We ran MACE-MPA-0 (machine-learned potential) on rock-salt tin(II) sulfide [Fm-3m, #225] and found that its total-energy difference E − E_Imm2 is 40.03 meV per atom. When YAgAl [Pnma, #62] is calculated with N12, the cell volume per atom is 21 Å³/atom. When FeNb2S6 [Cm] (+1.6% uniaxial strain along [010]) is calculated with HSE06+D3 (remark: doubtful), the effective mass of electrons is 0.99 m_e. When Ti3Pb [Pm-3m, #221] is calculated with WC, the min. optical phonon freq. at Γ (imag. as negative) is 135.3 cm⁻¹, the reflectivity at 589 nm is 60.82 %, the real refractive index (589 nm) is 2.792, the imaginary refractive index (589 nm) is 3.759, the real refractive index (193 nm) is 1.381 and the imaginary refractive index (193 nm) is 2.581. We ran HSE06 on Mg4SSe3 [Amm2, #38] (+1.2% isotropic strain within the (001) plane) and found that its maximum first-shell bond length around selenium is 2.587 Å and its relative change in the (001) interplanar spacing is -1.688 %. When Ta3MoN2 [P-3m1, #164] (P-3m1 ordering, 12% unlike pairs) is calculated with r2SCAN, the mean density of states in a window of roughly ±0.4 eV centred on EF is 0.510 states/eV per atom and the energy relative to the ordered P3m1 structure is 1.747 meV per atom. We ran OFR2 on CrNi5P [P4/mmm, #123] (remark: doubtful: it includes the strain energy of another functional's geometry) and found that its formation enthalpy is -0.2 eV/atom. When TaInF3 [Pm-3m, #221] is calculated with MACE-MPA-0 (machine-learned potential), the cell volume per atom is 14 Å³/atom. When NiAg8In5 [Amm2, #38] (under 10 GPa pressure) is calculated with LDA, the mean density of states in a window of roughly ±0.4 eV centred on EF is 0.317 states/eV per atom. When Ta2Re [I4/mmm] is calculated with r²SCAN+rVV10, the mean density of states in a window of roughly ±0.2 eV centred on EF is 0.331 states/eV per atom and the Fermi velocity averaged over the Fermi surface is 7.730 10⁵ m/s. When SrSnS2 [R-3m, #166] is calculated with mBEEF, the calculated bandgap is 1.8 eV. When YAgSi [P-62m, #189] is calculated with LDA, the mean density of states in a window of roughly ±0.2 eV centred on EF is 0.165 states/eV per atom. When SrAgAs [P-6m2, #187] is calculated with HSE06, the K0 is 52 GPa. We ran PBEsol on L12 Ni3Sn [Pm-3m] (-2.4% uniaxial strain along [001]) and found that its Fermi velocity averaged over the Fermi surface is 1.574 10⁵ m/s, its strain energy per atom is 3.864 meV per atom and its σ (uniaxial, tension positive) is -4.079 GPa. When ScNbO4 [Cmmm] is calculated with DSH, the calculated bandgap is 4.3 eV. When ScNbO4 (P2/c) is measured, the optical gap is 4.8 eV (from a fit with excitons, not a Tauc plot, at room temperature, by diffuse reflectance, on a powder). We ran r2SCAN on Zr2Nb2Ge3 [C2/m, #12] (+1.5% isotropic strain within the (001) plane) and found that its mean density of states in a window of roughly ±0.2 eV centred on EF is 0.412 states/eV per atom, its strain energy per atom is 5.926 meV per atom and its mean in-plane stress σ∥ (positive = tensile) is 3.345 GPa.